PET-OMat-S+D3(BJ) (machine-learned potential) gives alane in Pnnm (-3% biaxial strain in the (010) plane) a volume of 9 A^3/atom. Measurements on unstrained AlH3 (Pnnm) find a volume of 9.52 Å³/atom (293 K, diffraction). vdW-DF-cx gives LiAg2 in Fd-3m a volume of 19 A^3/atom.